First-principles data

At the GLLB-SC level, CdTiN2 in #166 shows a theoretical minimum direct band gap of 2.363 eV. According to PBE0@PBE, KPd2O3 in #166 has a theoretical minimum direct band gap of 2.705 eV. According to HSE06@PBE, ordered CdTe0.75Se0.25 in #215 (+3.6% shear strain between [001] and [110]) has a theoretical minimum direct band gap of 1.222 eV. According to HSE06 hybrid DFT, InBiFe2O6 in R3 has a theoretical minimum direct band gap of 2.763 eV and a max. atomic spin moment m_s of 4.148 μ_B. According to LAK, hexagonal BaCl2 (-3% uniaxial strain along [0001]) has a theoretical minimum direct band gap of 4.948 eV. According to GLLB-SC, NaLiSbNbS6 in #146 (+4.5% uniaxial strain along [0001]) has a theoretical minimum direct band gap of 1.309 eV. At the AM05 level, SnGeSi2O8 in #10 shows a theoretical minimum direct band gap of 2.146 eV. According to PBE0, Ce2SnSiO8 in #119 (-2% biaxial strain in the (110) plane) has a theoretical minimum direct band gap of 3.766 eV. At the BLYP level, PbSc2ZrO6 in P21/c shows a theoretical minimum direct band gap of 0.833 eV. At the HSE06@PBE level, ordered ZnSe0.75Te0.25 in #8 shows a theoretical minimum direct band gap of 1.871 eV. According to DFT (PBEsol), Pb2ZrSnO6 in R3m has a theoretical minimum direct band gap of 2.876 eV. At the r2SCAN meta-GGA level, Ga8P3As3Sb2 in Pm (+5.4% shear strain between [001] and [010]) shows a theoretical minimum direct band gap of 0.426 eV. According to HSE06@PBE, Y2Se2HI in #25 (+3% biaxial strain in the (010) plane) has a theoretical minimum direct band gap of 1.357 eV. At the DFT (PBE) level, ordered Mg0.25Zn0.75Se in #156 (+4.5% biaxial strain in the (0001) plane) shows a theoretical minimum direct band gap of 0.986 eV. According to DFT (PBE), ScLuAl2O6 in #164 (+1.5% shear strain between [0001] and [1-100]) has a theoretical minimum direct band gap of 4.255 eV. According to GW (G₀W₀@PBE), Al2GaP2As in #156 (-1.5% biaxial strain in the (10-10) plane) has a theoretical minimum direct band gap of 2.145 eV. At the HSE06@PBE level, InAl2P3 in #25 (+2% uniaxial strain along [010]) shows a theoretical minimum direct band gap of 2.133 eV. At the DFT (PBE) level, Hf3Si3N8 in #6 (on the lattice of Ge3Si3N8) (remark: doubtful: a control may not isolate what it is meant to, or may not be quite as described) shows a theoretical minimum direct band gap of 1.702 eV. At the B3LYP level, Cd2SnGeO6 in #146 (on the lattice of Zn2SnGeO6) shows a theoretical minimum direct band gap of 3.419 eV. In the lab, HfSe2 (1T, P-3m1) at ambient pressure shows a smallest direct gap of 2.02 eV (reflectivity). According to HSEsol, HfSe2 in #164 (at 2 GPa) (remark: doubtful: the step to a band edge, which was taken from another method's bands, may not hold here) has a theoretical minimum direct band gap of 1.895 eV. When Mg0.5Zn0.5O (alloy, P63mc) is measured, the band gap is 4.5 eV (film). According to DFT (PBE), ordered Mg0.5Zn0.5O in #65 (+1.6% biaxial strain in the (001) plane, other dimensions held) has a theoretical minimum direct band gap of 1.974 eV. According to PBE+D3(BJ), ordered In0.25Ga0.75Te in #156 (-2% biaxial strain in the (0001) plane) has a theoretical minimum direct band gap of 0.826 eV. According to r²SCAN+D3(BJ), W2Mo2S7Se in #6 has a theoretical minimum direct band gap of 1.530 eV. In experiments on La2O3 (C-form, Ia-3), the optical gap is 5.6 eV (film, onset of strong absorption, UV absorption edge). According to DFT (PBE), La2O3 in #191 (started as P321) has a theoretical minimum direct band gap of 1.898 eV. According to HSE06@PBE, ordered In0.75Al0.25N in #8 has a theoretical minimum direct band gap of 1.374 eV. According to HSE03, ZrTiSn2S8 in #12 (-2.4% biaxial strain in the (001) plane) has a theoretical minimum direct band gap of 0.798 eV. At the rSCAN level, Ca2ZrTiO6 in #38 shows a theoretical minimum direct band gap of 3.264 eV. According to DFT (PBEsol), a sheet of MgB2H8 has a theoretical minimum direct band gap of 5.430 eV. According to HSE06@PBE, ordered InSe0.5S0.5 in #187 (+0.8% biaxial strain in the (0001) plane) has a theoretical minimum direct band gap of 1.047 eV. At the PBE0@PBE level, ordered In0.5Al0.5Sb in #160 (-3% uniaxial strain along [0001], other dimensions held) shows a theoretical minimum direct band gap of 1.545 eV. When unstrained NaSbSe2 (Fm-3m) is measured, the band gap is 1.3 eV (298 K, approximate). According to HSE06@PBE, NaSbSe2 in #166 (on the lattice of NaAsSe2) has a theoretical minimum direct band gap of 1.403 eV. At the DFT (PBE) level, Zn3P2O8 in C2/c (+2.4% uniaxial strain along [010]) shows a theoretical minimum direct band gap of 3.413 eV.